Computed values

PBEsol+SOC predicts that Fe$_4$Al$_3$Si (space group P4/mmm) has a net magnetic moment of 0.2 μB/atom.
HSE12s predicts that Heusler MnCo$_2$Sn has a net magnetic moment of 2.0 μB/atom. Experimentally, it has a saturation moment per atom of 1.258 μB (5 K, SQUID magnetometry).